DFT results

In2MoS2 in R-3m, rhombohedral by vdW-DF-cx → atomic volume 21 Å³/atom
Bi2MgTe4 in R-3m by HSE06+D3 → atomic volume 30 Å³/atom
Be7SiN6 in R-3m by r2SCAN meta-GGA → enthalpy of formation -1.2 eV per atom
TaW2Si6 in I4/mmm by r²SCAN, with independent particles → imaginary part of the film's refractive index at 365 nm 2.41, index of refraction of the film at 365 nm 4.11
Tl2ZrTa2WO11 in P-1, triclinic by r2SCAN meta-GGA → mass per unit volume 9.27 g/cm^3, E_hull (compound itself excluded from the hull) 37 meV/atom, cohesive energy E_c 6.48 eV per atom
PoSe3 in P-3m1, trigonal by optB86b-vdW → atomic volume 27 Å³/atom
Sc2MoC2N (10-14) surface in P63/mmc, hexagonal by r2SCAN meta-GGA → vacuum work function 3.1 eV
K4Ba3Bi7O21 in R3, rhombohedral by r²SCAN+rVV10 → net magnetization 0.0 Bohr magnetons per atom
aragonite-type PrBO3 by HSE06 hybrid DFT (remark: 4f levels left out) → calculated VBM–CBM gap 6.3 eV
NaDyS2 in R-3m, rhombohedral by an independent-particle absorption spectrum (r²SCAN+rVV10, shifted to HSE06's gap) (remark: 4f levels left out) → calculated energy of the absorption threshold above the fundamental gap 0.90 eV, birefringence at 589 nm 0.138, n at 589 nm 2.33
TiWO5 in P21/c, monoclinic by r²SCAN with the gap of HSE06, with independent particles → imaginary part of the film's refractive index at 532 nm 0.00, index of refraction of the film at 532 nm 2.49
ScPTe in P4/nmm, tetragonal by r²SCAN+D4 → net magnetization 0.0 Bohr magnetons per atom
Ni3PdCd2Ga2 in P4/mmm by DFT (PBEsol) → mass per unit volume 9.82 g/cm^3, E_hull (compound itself excluded from the hull) 55 meV/atom, total DOS at the Fermi energy 0.40 per eV per atom
NaMnInF6 in P42nm, tetragonal by r²SCAN+U → MFP above which phonons contribute half of κ_L at 300 K from the Boltzmann transport equation with r²SCAN+U 22.6 nm, r2SCAN+U BTE 4ph share of heat-carrying phonon scattering at T = 300 K 18.1 %
Fe3ScO6 in Ia-3, cubic by r2SCAN meta-GGA → mass per unit volume 4.78 g/cm^3, E_hull (compound itself excluded from the hull) 68 meV/atom, cohesive energy E_c 5.67 eV per atom
2H-CuAlO2 by r2SCAN meta-GGA → ion-clamped dielectric constant (r²SCAN) 5.25; vs measured: CuAlO2 (R-3m): electronic permittivity 3.6 (single crystal, along c, refractive index from interference fringes)
CrMoSe2S2 in P-6m2, (10-13) surface by r²SCAN+rVV10 → γ_surf 1.0 J m⁻²
alpha-PbO2-type MnF2 (1 1 1) surface by r2SCAN meta-GGA → ionization potential 5.6 eV
ZrNbO3N in P21/c, monoclinic by HSE06 hybrid DFT → calculated E_g (direct) 2.94 eV, calculated E_g^SOC 2.78 eV, mass per unit volume 6.38 g/cm^3, E_hull (compound itself excluded from the hull) 39 meV/atom
Cu2Si in Fm-3m, cubic by G0W0 from r²SCAN → hot-electron lifetime at 2 eV (G0W0) 7.5 fs, single-shot GW inelastic MFP of excited electrons at 2 eV 6.9 nm, single-shot GW inelastic MFP of excited electrons at 5 eV 3.2 nm, quasihole lifetime at 2 eV from one-shot GW 9.9 fs, inelastic mean free path (IMFP) of 2 eV holes from G₀W₀ 5.7 nm
Zr4MoTc7 in P-3m1, trigonal by DFT (PBEsol) → mass per unit volume 9.44 g/cm^3, E_hull (compound itself excluded from the hull) 16 meV/atom, total DOS at the Fermi energy 1.08 per eV per atom
PbBiCuSnSe4 in R3m, rhombohedral by r²SCANh → net magnetization 0.0 Bohr magnetons per atom
TiTa13C7 (0001) surface in P3, trigonal by r2SCAN meta-GGA → γ_surf 3.1 J m⁻²
Ni2PtO4 in Cmmm, orthorhombic by r²SCAN+U → mass per unit volume 8.20 g/cm^3, E_hull (compound itself excluded from the hull) 28 meV/atom
U2Ni2In in P4/mbm, tetragonal by r2SCAN meta-GGA → enthalpy of formation -0.2 eV per atom
GeAs4Se8 in F-43m, cubic by r²SCAN+rVV10 → enthalpy of formation -0.1 eV per atom
Pt5AsSe3 in P21, monoclinic by r2SCAN meta-GGA → mass per unit volume 12.72 g/cm^3, cohesive energy E_c 4.70 eV per atom, total DOS at the Fermi energy 0.323 per eV per atom
CaZnTaN3 in Cc, monoclinic by r2SCAN meta-GGA → G 45 GPa, Young's modulus E 120 GPa
LuScSe2 in P4/mmm by DFT (PBEsol) → incompressibility 92 GPa
MgMn4Be10As10 in C2/m, monoclinic by r2SCAN meta-GGA → net magnetization 0.0 Bohr magnetons per atom
Nb3MoB8 in P6/mmm by r2SCAN meta-GGA → enthalpy of formation -0.6 eV per atom
HfGeTe in P4/nmm, tetragonal by r²SCAN+D4 → depth of the highest occupied state below the vacuum level in an isolated layer 4.68 eV, vacuum level offset ΔE_vac between the two sides of an isolated layer 0.00 eV, calculated band gap shift of the free-standing single layer relative to the bulk 0.00 eV, net sheet magnetisation of a free-standing layer 0 μB per nm², area-normalized exfoliation energy 19.5 meV/Å²